DFT results

SnHfO4 (100) (Cmmm, no. 65), 10.1 Å film by GGA-PBE => ionization energy 7.28 eV
chalcopyrite CuInS2 (I-42d), (110) surface, 7.9 Å film by GGA-PBEsol => ionization energy 5.00 eV; vs lab value: CuInS2 (I-42d): ionisation energy 5.05 eV
monoclinic aluminum orthoniobate (100), 11.7 Å film by GGA-PBE => ionization energy 7.63 eV
monoclinic hafnium(IV) oxide (001) (P2_1/c, no. 14), 10.5 Å film by GGA-PBE => ionization energy 7.16 eV
Zn2CdMgS4 (010) (Cm, no. 8), 9.8 Å film by r²SCAN => ionization energy 6.42 eV
GaPO4 (I-4), (100) surface, 10.0 Å film by GGA-PBE => ionization energy 8.42 eV
rock-salt strontium monoxide (110) (Fm-3m, no. 225), 9.0 Å film by GGA-PBE => ionization energy 3.00 eV
zinc-blende aluminium nitride (110), 6.2 Å film by BLYP => ionization energy 5.36 eV; vs lab value: AlN (P63mc): ionisation energy 9.5 eV (air-exposed epitaxial film, unchanged after sputter and anneal, synchrotron ARUPS)
ilmenite lithium metaniobate (0001), 9.4 Å film by LDA => ionization energy 7.09 eV
2H-stannic sulfide (P-3m1, no. 164), isolated sheet, 3 layers by PBE+D3(BJ) => ionization energy 6.67 eV; vs lab value: SnS2 (P-3m1): ionisation energy 6.44 eV (single crystal, 300 K, slight surface contamination, possible band bending, XPS)
Al5P2As3 (010) (Cm, no. 8), 5.9 Å film by GGA-PBE => ionization energy 5.35 eV
SiGe (110) (C2/c, no. 15), 9.9 Å film, hydrogen-capped by GGA-PBE => ionization energy 4.76 eV
alpha-titanium nitride bromide (Pmmn, no. 59), isolated sheet, 1 layer by r²SCAN+rVV10 => ionization energy 6.55 eV
Bi2Te2S, isolated sheet by GGA-PBEsol => ionization energy 5.43 eV
WS2, neutral W vacancy in a sheet, 36-atom cell by GGA-PBE => ionization energy 5.62 eV
SnGeO4 (100) (Pmn2_1, no. 31), 9.2 Å film by GGA-PBEsol => ionization energy 6.69 eV
anhydrous lithium hydroxide (LiOH) (P4/nmm, no. 129), isolated sheet, 3 layers by GGA-PBE => ionization energy 4.88 eV
zinc-blende gallium monophosphide (110) (F-43m, no. 216), 7.8 Å film by GGA-PBEsol => ionization energy 5.40 eV; vs lab value: ionisation energy 6.01 eV ((110) face)
α-germanium(II) sulfide, isolated sheet, 1 layer by rev-vdW-DF2 => ionization energy 5.22 eV; vs lab value: GeS (orthorhombic (GeS-type, Pnma)): ionisation energy 5.7 eV (photoemission)
SnSiGe2 (110) (I-42d, no. 122), 4.2 Å film, hydrogen-capped by GGA-PBE => ionization energy 4.99 eV
GaIn3Te4 (Pm, no. 6), isolated sheet, 3 layers by r²SCAN+D3(BJ) (remark: doubtful) => ionization energy 5.19 eV
LiAgCl2 (R3m), (11-20) surface, 4.0 Å film by GGA-PBEsol => ionization energy 6.37 eV
PbBrI (R3m, no. 160), isolated sheet, 1 layer by r²SCAN+rVV10 (remark: doubtful) => ionization energy 6.83 eV
CdHgTe2 (P3m1), (11-20) surface, 6.9 Å film by r²SCAN => ionization energy 5.52 eV
CaH4CdO4, neutral H vacancy defect (VH) (site 2 of 2) in a sheet, 20-atom cell by GGA-PBE (remark: doubtful) => ionization energy 4.50 eV
GeSiO4 (100) (Cmmm, no. 65), 6.1 Å film by PBEsol+D3(BJ) => ionization energy 8.11 eV
pyrite-type osmium(IV) sulfide (001), 11.3 Å film by PW91 => ionization energy 4.98 eV
In4NPAs2 (R3m), (11-20) surface, 10.2 Å film by GGA-PBEsol => ionization energy 5.00 eV
Bi3SbTe6 (Pm), sheet, 1 layer by revPBE+D3 => ionization energy 4.94 eV
BiSbI6 (R3), sheet, 2 layers by r²SCAN+D3(BJ) => ionization energy 6.35 eV
AlIn4P3As2 (11-20) (R3m, no. 160), 6.2 Å film by LDA => ionization energy 5.37 eV
ferroelectric sodium nitrite (110), 12.1 Å film by GGA-PBE => ionization energy 5.74 eV